1. galena (PbS) [Fm-3m]: vdW-DF3-opt2 cell volume per atom 26 Å3/atom; vs observed: volume 25.91 Å³/atom (150 K, diffraction)